PBEsol run on Se in C2, Bi_Se defect (site 1 of 2), 4.17% Bi doping, +2% biaxial strain in the (11-20) plane finished: cell parameter a = 7.172 angstrom, lattice constant b = 3.971 angstrom, c-axis length = 5.239 angstrom, average of the 2 shortest interatomic distances from the doping site = 2.761 angstrom, per-atom volume change ΔV/V0 = 0.651 %
r2SCAN run on TaSi3C4 in P3m1 finished: cell parameter a = 3.138 angstrom, c-axis length = 21.14 angstrom
r2SCAN run on ferroelectric NbLiO3, N_O defect, 1 in every 24 substituted finished: cell parameter a = 5.142 angstrom, c-axis length = 13.91 angstrom, average of the 4 shortest interatomic distances from the doping site = 2.134 angstrom, per-atom volume change ΔV/V0 = 0.564 %
PBEsol run on half-Heusler NiLuSb in F-43m finished: cell parameter a = 6.175 angstrom, calculated density = 10.03 g/cm3, average nearest-neighbor distance ⟨dNN⟩ = 2.674 angstrom, shortest interatomic contact = 2.674 angstrom [experimental value: a = 6.219 Å (diffraction)]
PBEsol run on Ga5AlN6 in P3m1, O substituting for N (site 6 of 6), 5.56% O finished: cell parameter a = 3.181 angstrom, c-axis length = 15.54 angstrom, average of the 4 shortest interatomic distances from the doping site = 2.023 angstrom, per-atom volume change ΔV/V0 = 1.226 %
rev-vdW-DF2 run on Ge8SSe7 in Pm, Br_Se defect (site 5 of 5), 7.14% Br-doped finished: cell parameter a = 4.341 angstrom, lattice constant b = 7.698 angstrom, c-axis length = 11.01 angstrom, average of the 3 shortest interatomic distances from the doping site = 2.917 angstrom, per-atom volume change ΔV/V0 = -1.236 %
PBEsol run on half-Heusler CuMgSb, Cd_Cu defect, 1 in every 8 substituted finished: cell parameter a = 6.249 angstrom, average of the 8 shortest interatomic distances from the doping site = 2.843 angstrom, per-atom volume change ΔV/V0 = 4.074 %
PBE run on CdPt5P in P4/mmm finished: cell parameter a = 3.973 angstrom, c-axis length = 7.132 angstrom, calculated density = 16.50 g/cm3, average nearest-neighbor distance ⟨dNN⟩ = 2.551 angstrom, mean nearest-neighbour (NN) distance of phosphorus for a coordination number of 8 = 2.447 angstrom